Computed values

We ran r2SCAN+D4 on the (010) surface of dimorphite (As4S3) (Pnma) and found that its ionization potential is 6.03 eV.
When the vanadium oxide V6O13 (#12) is calculated with a test of r2SCAN+U's magnetic order (no splitting calculated) (remark: not an altermagnet), the mean altermagnetic splitting in HSE06 is 0.000 eV.
When Li9V5Si2O16 (P-1) is calculated with r2SCAN+U, the shear modulus is 84 GPa and the Young's modulus is 207 GPa.
We ran r2SCAN+U on the barium nickel uranium oxide Ba2NiUO6 (#225) (remark: the magnetic order is undecided) and found that its largest atomic moment is 1.69 μB, its magnetisation is 0.16 T and its lead of parallel spins over the best other order is 0.0 meV per magnetic atom.
We ran hybrid DFT (HSE06) on LiSi2N3 (#36) and found that its calculated band gap is 6.50 eV. Experimentally, it has an optical gap of 6.4 eV (the energy of exciton creation, at an unstated temperature, by diffuse reflectance).
We ran DFT (r2SCAN) on NbFe3Ni12 intermetallic (#123) and found that its magnetisation μ0M in r2SCAN is 0.00 T.
When half-Heusler LiZnSb is calculated with DFT (r2SCAN), the shear modulus is 32 GPa and the Young's modulus is 78 GPa.
We ran DFT (r2SCAN) on Sc2GeTe (#166) and found that its volume is 23.4 Å³ per atom.
When Ni3Zn22 intermetallic (#12) is calculated with r2SCAN+DMFT at 600 K with a fixed double counting, paramagnetic, the paramagnet's gap by DMFT is 0.0 eV, the mass enhancement by DMFT is 1.04, the electronic heat capacity coefficient γ by DMFT, per formula unit is 12.1 mJ/(mol K²), the largest instantaneous local moment along one axis by DMFT is 0.85 μB and the paramagnet's largest lasting local moment along one axis by DMFT is 0.03 μB.
We ran hybrid DFT (HSE06) on LiLa2SbO6 (P21/c) and found that its calculated least direct gap is 6.29 eV.
When NaMnSi2O6 pyroxene is calculated with r2SCAN+U, the shear modulus is 70 GPa and the Young's modulus is 177 GPa.
We ran DFT (r2SCAN) on the (0001) facet of sodium selenide Na2Se (#194) and found that its ionization potential is 3.60 eV.
We ran rev-vdW-DF2 on the lanthanum iodide LaI4 (#2) and found that its step in the vacuum level across a free layer is 0.00 eV and its electron affinity of a free layer is 4.779 eV.
When Cu2NiSiO5 (#12) is calculated with r2SCAN+U, the energy of formation is -1.61 eV per atom.
When the (110) surface of NiSn2 (Fm-3m) (no spin) is calculated with DFT (r2SCAN), the surface energy is 0.72 J/m².
When MgBeSe2 (I-42d) is calculated with r2SCAN+rVV10, the bulk modulus is 64 GPa.
We ran DFT (r2SCAN) on the indium ruthenium oxide InRuO4 (#13) and found that its shear modulus is 75 GPa and its Young's modulus is 199 GPa.
When α-cristobalite SiO2 (P41212) is calculated with hybrid DFT (HSE06), the calculated least direct gap is 7.51 eV. As measured, SiO2 (P42/mnm) has an optical gap of 8.75 eV (single crystal, 290 K, optical absorption threshold).
When the copper titanium sulfide Cu4TiS4 (#121) is calculated with r2SCAN+rVV10, the density is 4.68 g/cm³, the energy above competing phases is -39 meV/atom and the cohesive energy is 4.47 eV/atom.
When Sc6As5Te (#12) is calculated with DFT (r2SCAN), the density is 5.02 g/cm³, the energy above competing phases is 14 meV/atom, the cohesive energy is 4.97 eV/atom and the states at Fermi level is 0.20 per eV per atom.
We ran AFQMC on cohesion (against r2SCAN+rVV10) on the potassium cadmium arsenide KCdAs (#129) and found that its correction by AFQMC to the cohesive energy is -0.22 eV per atom.
When β-LiGaO2 is calculated with AFQMC on the volume (with the RPA's size correction), the bulk modulus by AFQMC is 95.4 GPa, the volume by AFQMC is 10.78 Å³ per atom and the correction by AFQMC to the volume is 0.6 %. In experiments on it, the volume is 10.75 Å³/atom (diffraction).
When the (0001) facet of HfZn3Ga3 intermetallic (#166) is calculated with DFT (r2SCAN), the surface energy is 1.02 J/m².
When Heusler ScCu2Al is calculated with DFT (r2SCAN), the swelling on filling with Li is 116.7 %, the mean voltage on filling with Li is -0.28 V, the mean binding energy of Li in the voids is -0.28 eV, the Li atoms taken up per formula unit is 4 and the energy above rivals once filled with Li is 139 meV per atom.